First-principles data

With DFT-PBEsol, we obtain for Na2LiNi3O6 (space group #2) ((010)-plane biaxial strain: -3%) an atomic volume of 9.0 A^3/atom.
With PBE+U, we obtain for Ba2FeIn2O6 (space group #12) an atomic volume of 16.6 A^3/atom.
With PET-OMat-S (machine-learned potential), we obtain for sarcopside-type Ni3P2O8 an atomic volume of 11.0 A^3/atom. When it is measured, the volume is 10.65 Å³/atom (diffraction).
Calculations on SrTiO3 (strontium titanium oxide) (space group #99) with DFT-PBEsol yield an atomic volume of 11.8 A^3/atom. In experiments on SrTiO3 (Pm-3m), the volume is 11.85 Å³/atom (diffraction).
Calculations on LiGaGe-type lithium zinc antimonide with PET-OMAD-S (machine-learned potential) yield an atomic volume of 19.7 A^3/atom.
Calculations on Li6S2HI (space group #5) with DFT-PBEsol yield an atomic volume of 18.1 A^3/atom.
With DFT-PBE, we obtain for ZrW4C5 (space group #187) an atomic volume of 10.9 A^3/atom.
Calculations on WSe3 (space group P4/nmm) with DFT-PBEsol yield an atomic volume of 33.4 A^3/atom.